First-principles data

Calculations on Ca2Ir2GaSi in P4mm with HSE06 hybrid DFT yield a theoretical band-gap energy of 0.00 eV.
Calculations on Ba₂SiS₅ in Cm, monoclinic with HSE06 hybrid DFT yield a theoretical band-gap energy of 2.53 eV.
With HISS+SOC, we obtain for CuBaSeF(100) in P4/nmm, tetragonal (d_slab = 8.3 Å) a theoretical band-gap energy of 2.90 eV. In experiments on bulk CuBaSeF (P4/nmm), the optical gap is 3.0 eV (at about 300 K).
Calculations on CoTi₂(100) in I4/mcm, tetragonal (d_slab = 5.8 Å) with HSE06 hybrid DFT yield a theoretical band-gap energy of 0.00 eV. When bulk CoTi2 (Fd-3m) is measured, the band gap is 0 eV (a metal, no gap).
With MS-B86bl, we obtain for Sb₂STe₂ in Pm, monoclinic (remark: doubtful: the gap is so narrow that the bands may be crossed or inverted) a theoretical band-gap energy of 0.14 eV.
With r2SCAN meta-GGA, we obtain for Sc₅SbSe₄(010) in Immm, orthorhombic (d_slab = 9.7 Å) a theoretical band-gap energy of 0.00 eV.
Calculations on Zr₂BTe(112̄0) in P6₃/mmc, hexagonal (d_slab = 9.0 Å) with DFT-LDA yield a theoretical band-gap energy of 0.00 eV.
Calculations on Ti₂Se₃ in P2₁/m, monoclinic with DFT-LDA yield a theoretical band-gap energy of 0.00 eV.
Calculations on U₂SbAsSe₂(010) in P2₁/m, monoclinic (d_slab = 4.0 Å) with GGA-PBEsol yield a theoretical band-gap energy of 0.00 eV.
Calculations on the (101) surface of Ca5Pd4Ag in P4/mmm (10.3 Å film) with r2SCAN meta-GGA yield a theoretical band-gap energy of 0.00 eV.
Calculations on the (010) surface of ZrPt6Zn5 in Cmmm (12.0 Å film) with HISS yield a theoretical band-gap energy of 0.00 eV.
Calculations on Zr4MoGa3 in I4/mcm with r2SCAN+SOC yield a theoretical band-gap energy of 0.00 eV.
With GGA-PBEsol, we obtain for NiSr₂H₅(100) in I4mm, tetragonal (d_slab = 7.8 Å) a theoretical band-gap energy of 0.00 eV.
Calculations on Co₉Nb₂Ta(0001) in R3̄m, rhombohedral (d_slab = 18.5 Å) with SOGGA yield a theoretical band-gap energy of 0.00 eV.
Calculations on CaMoO₄ (calcium molybdate) in P4/nbm, tetragonal with HSE06 hybrid DFT yield a theoretical band-gap energy of 4.54 eV. Experiment gives CaMoO4 (I41/a) a band gap of 3.87 eV (powder, optical band gap).
Calculations on FeLaBaO₄ in I4mm, tetragonal with GGA-PBEsol yield a theoretical band-gap energy of 0.00 eV.
Calculations on a film with its surfaces parallel to the (001) planes of Y₂O₃ (yttrium(III) oxide) (~13 Å thick, outermost Y replaced by Sc) with HISS yield a theoretical band-gap energy of 5.52 eV.
Calculations on ZnCd₄STe₄(100) in Imm2, orthorhombic (d_slab = 4.4 Å) with r2SCAN meta-GGA yield a theoretical band-gap energy of 1.97 eV.
With HSE06 hybrid DFT, we obtain for Au₂Pt₃Cr₃ in Cmmm, orthorhombic (remark: not the ground state) a theoretical band-gap energy of 0.00 eV.
With GGA-PBEsol, we obtain for a (001)-oriented surface of LiO (lithium peroxide) in Pnma, orthorhombic (d_slab = 9.2 Å) a theoretical band-gap energy of 1.54 eV. Experiment gives bulk LiO (P63/mmc) an optical gap of 3.0 eV (powder, 295 K, UV/Vis diffuse reflectance).
Calculations on InScN₂(112̄0) in P3m1, trigonal (d_slab = 8.9 Å) with HISS yield a theoretical band-gap energy of 2.51 eV.
Calculations on the (110) surface of HfZr2Ti2N5 in I4mm (6.6 Å film) with HSE06 hybrid DFT yield a theoretical band-gap energy of 0.00 eV.
Calculations on the (100) surface of stannite CuZn2InS4 in I-42m (8.1 Å film) with r2SCAN meta-GGA yield a theoretical band-gap energy of 1.56 eV.
Calculations on the (11-20) surface of CuGePS in R3m (7.5 Å film) with r2SCAN+rVV10+SOC yield a theoretical band-gap energy of 0.52 eV.